[r2SCAN] Ta2O5 (tantala) (Pmmn), -2% uniaxial deformation along [001]: volume = 13.6 Å³/atom; vs observed: unstrained Ta2O5 (Pmmm): volume 12.73 Å³/atom (diffraction)
[HSE06] GeSi4C4Sn (I-4): formation energy = 0.17 eV/atom